Computed values

With PET-OMat-S (machine-learned potential), we obtain for WMo2CrN4 (space group P3m1, no. 156) an incompressibility of 295 GPa.
Calculations on wurtzite InAs with r2SCAN (remark: doubtful: the gap is so narrow that the bands may be crossed or inverted) yield a calculated minimum vertical band gap of 0.132 eV. When InAs (wurtzite, P63mc) is measured, the band gap is 0.48 eV (nanostructure, 10 K, polarized photocurrent spectroscopy).
With PBE, we obtain for V2RuFe3P12 (space group P2/m, no. 10) a mean atomic volume of 13.8 Å³/atom.
With PBEsol, we obtain for MnFePd3Ni3 (space group P2/m, no. 10) a mean atomic volume of 12.5 Å³/atom.
Calculations on PtTe2 (space group P-3m1) with LDA yield an incompressibility of 73 GPa.
With PBE, we obtain for PdRu5GeSi5 (space group P4mm, no. 99) a DOS near E_F (about ±0.4 eV) of 0.556 states/eV per atom.
With r2SCAN, we obtain for ordered W0.5Mo0.5O3 (space group P2_1, no. 4) (remark: doubtful: it includes the strain energy of another functional's geometry) a formation energy per atom of -2.19 eV/atom.
Calculations on SnW2MoS8 (space group P3m1, no. 156) (-2% axial strain in the [11-20] direction) with GFN1-xTB (tight binding) (remark: doubtful: it relaxed to a cell whose proportions differ from the given one's by over 8%) yield a mean atomic volume of 16.8 Å³/atom.
Calculations on HGaO2 (space group Pmn21) (on the lattice of HAlO2) with PBE yield a Debye temperature (elastic) of 782.7 K.
Calculations on wurtzite CdSe (biaxial ε_∥ = -1.6%, (11-20) plane) with PBE yield a mean atomic volume of 29.3 Å³/atom. As measured, unstrained CdSe (P63mc) has a volume of 28.05 Å³/atom (diffraction).
Calculations on MoFe2B4 (space group Immm) (-1.5% uniaxial strain along [001]) with PBEsol yield a unit-cell parameter a of 2.969 Å, a b lattice parameter of 3.081 Å, a cell length c of 12.32 Å, a crystallographic density D_x of 7.396 g/cc, a mean nearest-neighbour (NN) spacing of 1.918 Å and a minimum distance from Mo to its nearest neighbors of 2.327 Å. Experiment gives MoFe2B4 (Immm) a = 2.987, b = 3.097, c = 12.75 Å (single crystal, 293 K, single-crystal X-ray diffraction, on the paper's own axes).
Calculations on ordered ReS0.75Te1.25 (space group P3m1, no. 156) with HSE06 yield a calculated band gap E_g of 0.00 eV.
With PBEsol, we obtain for PdNi3Ge4 (space group Pm) (-2.25% uniaxial strain along [001], other dimensions held) a mean nearest-neighbour (NN) spacing of 2.352 Å, a minimum distance from Pd to its nearest neighbors of 2.410 Å and a distance from Pd to its farthest first-shell neighbor of 2.826 Å.
Calculations on YAlO3 (space group R32, no. 155) with WC yield a conduction-band effective mass of 0.49 m_0.
With PET-OMat-S (machine-learned potential), we obtain for WC-type NbN (ε_biax = -3.6% in the (10-10) plane, all other strains zero) (remark: without LO-TO splitting) a maximum zone-center phonon frequency (no LO-TO splitting) of 636 cm^-1.
With LAK, we obtain for In3BN4 (space group P3m1) a mean atomic volume of 13.8 Å³/atom.
With PBEsol, we obtain for HgZnSSe (space group P3m1, no. 156) a unit-cell parameter a of 4.023 Å, a cell length c of 6.787 Å, a crystallographic density D_x of 6.580 g/cc and a mean nearest-neighbour (NN) spacing of 2.441 Å.
With r2SCAN+rVV10, we obtain for CdSn5S6 (space group Pm) (+0.75% biaxial strain in the (010) plane) a calculated band gap E_g of 0.71 eV.
Calculations on HfZrCoP (space group Pm, no. 6) with MACE-MPA-0 (machine-learned potential) yield a mean atomic volume of 16.3 Å³/atom.
With r2SCAN, we obtain for In3B2P2As3 (space group R3m, no. 160) a formation energy per atom of 0.02 eV/atom.
With PBE, we obtain for HfMoSe5 (space group Pm) (at 2.5 GPa) a unit-cell parameter a of 8.725 Å, a b lattice parameter of 4.329 Å, a cell length c of 9.825 Å, a crystallographic density D_x of 6.046 g/cc and a mean nearest-neighbour (NN) spacing of 2.459 Å.
With HSE06@PBE, we obtain for In2Au2O3S3 (space group C2, no. 5) (biaxial ε_∥ = -1%, (100) plane) a calculated minimum vertical band gap of 1.679 eV.
With r2SCAN, we obtain for cubic CsSnBr3 a unit-cell parameter a of 5.824 Å, a crystallographic density D_x of 4.130 g/cc and a mean nearest-neighbour (NN) spacing of 3.153 Å. When it is measured, a = 5.796 Å (cubic perovskite, synchrotron powder XRD).
With PBE, we obtain for NiGaZn2 (space group P4/mmm, no. 123) a lowest ω_opt(Γ) (< 0 if imaginary) of 45.73 cm^-1.